{"formula": "FeCoBeSi", "sg": "P4/nmm", "xc": "DFT (PBE)", "maximum on-site magnetic moment [μ_B]": 0.28, "μ_0M_s [T]": 0.08, "absolute spin polarisation at the Fermi level [%]": 38, "ferromagnetic stabilization energy relative to the lowest competing magnetic order [meV per magnetic atom]": 2}
{"formula": "Y₂SiIBr", "sg": "P3m1", "case": "gap: HSE06, wavelength: 1310, thickness: 500", "xc": "an independent-particle absorption spectrum (r²SCAN+rVV10, shifted to HSE06's gap)", "theoretical blueshift of the optical absorption onset from the electronic band gap [eV]": 0.47, "polarization-dependent absorption edge shift [eV]": 0.57, "linear absorption coefficient at a wavelength of 1310 nm [per μm]": 12.36, "maximum theoretical power conversion efficiency (PCE) of a solar absorber layer 500 nm thick [%]": 7.1}
{"formula": "LiNbO₃ (lithium niobate)", "sg": "Ama2", "xc": "r2SCAN meta-GGA", "net magnetization [μ_B/atom]": 0.00}
{"formula": "C₂N₂Se₂", "sg": "P2₁2₁2", "xc": "r²SCAN+D4", "volume per atom [Å3/atom]": 20.1, "measured": "C2N2Se2 (P212121): volume = 21.17 Å³/atom (125 K, diffraction)"}
{"formula": "Pd₂OHF₃", "sg": "P2₁", "xc": "r2SCAN meta-GGA", "largest altermagnetic splitting between spin-up and spin-down bands [eV]": 0.23, "average AM spin splitting [eV]": 0.023, "altermagnetic (AM) stabilisation energy ΔE = min(E_non-AM) − min(E_AM) [meV per magnetic atom]": 16.9}
{"formula": "V₂MgH₇", "sg": "I4mm", "xc": "r2SCAN meta-GGA", "volume per atom [Å3/atom]": 6.5}
{"formula": "Mo₃Cr₃Rb₂S₆", "sg": "P6̄", "xc": "r²SCAN+rVV10", "bulk modulus K [GPa]": 40}
{"formula": "CrAlF₅", "sg": "C2/c", "xc": "DFT (PBE)", "volume per atom [Å3/atom]": 12.9}
{"formula": "Na2Li3Ta5S10", "sg": "R3m", "xc": "r2SCAN meta-GGA", "theoretical E_gap [eV]": 0.78}
{"formula": "CrCl₂ (chromium(II) chloride)", "sg": "P4/mbm", "xc": "r2SCAN meta-GGA", "theoretical E_gap [eV]": 2.21}
{"formula": "Cr₅Li₆Na₄F₂₄", "sg": "Fddd", "xc": "r²SCAN+U", "remark": "the magnetic order is undecided", "maximum on-site magnetic moment [μ_B]": 3.32, "μ_0M_s [T]": 0.41}
{"formula": "ReWTa", "sg": "Cmmm", "xc": "r2SCAN meta-GGA", "bulk modulus K [GPa]": 304}
{"formula": "Be₃CoTa₂", "sg": "P6₃/mmc", "xc": "r2SCAN meta-GGA", "net magnetization [μ_B/atom]": 0.00}
{"formula": "Be₂Na₆O₅", "sg": "P1̄", "xc": "DFT (PBE)", "ρ [g/cm^3]": 2.35, "signed distance to the hull of all other phases (positive above) [meV atom⁻¹]": -6, "cohesive energy (E_coh) [eV per atom]": 4.01, "measured": "Be2Na6O5 (tetragonal): density = 2.38 g/cm³"}
{"formula": "CuReO₄ (copper(I) perrhenate)", "sg": "R3", "xc": "r2SCAN meta-GGA", "volume per atom [Å3/atom]": 21.1}
{"formula": "NaF₂", "sg": "P1̄", "xc": "r²SCAN+rVV10", "signed distance to the hull of all other phases (positive above) [meV atom⁻¹]": 11}